Simulation summary

r²SCAN gives tetragonal CsK₂AsO₄ (I4̄2m) (remark: without LO-TO splitting) an ω_max(Γ) of 789 1/cm.

PET-OMat-S (machine-learned potential) predicts that hexagonal Ti₂Sn (P6₃/mmc) has a volume per atom of 18.4 Å3/atom. As measured, it has a volume of 17.81 Å³/atom (diffraction).

GGA-PBEsol gives tetragonal Ti₂Nb₂N₃ (I4/mmm) an electrical resistivity at 300 K of 26.5 μΩ cm.

HISS gives orthorhombic GaB₄As₄Sb (Imm2) (fixed GaB₄P₄Sb cell) a calculated band gap of 0.70 eV.

r²SCAN predicts that monoclinic ordered Sn₀.₂₅Ge₀.₅Si₀.₂₅O₂ (C2/m) (remark: without LO-TO splitting) has an ω_max(Γ) of 850 1/cm.

M06-SX predicts that rhombohedral LaInSe₂ (R3̄m) (fixed YInSe₂ cell) has a calculated Eg (direct) of 1.323 eV.

PET-OMAD-S (machine-learned potential) predicts that trigonal ordered Hg₀.₂₅Zn₀.₇₅S₀.₅Se₀.₅ (P3m1) has a lowest optical-branch frequency at the BZ center (negative for an imaginary mode) of 27.36 1/cm, an orientation-averaged phonon thermal conductivity at 300 K of 2.410 W/mK, a κ_lat ⊥ c at 300 K of 2.976 W/mK, a lattice thermal conductivity in the c direction at 300 K of 1.277 W/mK and a directionally averaged lattice thermal conductivity at 300 K without isotope scattering of 2.469 W/mK.

LDA gives W4RhAl5 (P4/m) a N(E) within ~0.2 eV of EF of 0.597 states/eV per atom.

PET-MAD-S 1.6 (machine-learned potential) predicts that orthorhombic ordered In₀.₂₅Ga₀.₇₅P₀.₂₅Sb₀.₇₅ (Amm2) (remark: without LO-TO splitting) has an ω_max(Γ) of 284 1/cm.

HSE06+D3(BJ) gives monoclinic tin sesquioxide (C2/m) a volume per atom of 15.1 Å3/atom.

GGA-PBEsol predicts that CsMg4SbBi2 (P4/mmm) (remark: doubtful) has a low-frequency dielectric constant of 16.7.

LDA gives LaSc2F3At6 (Cm) a volume per atom of 27.5 Å3/atom.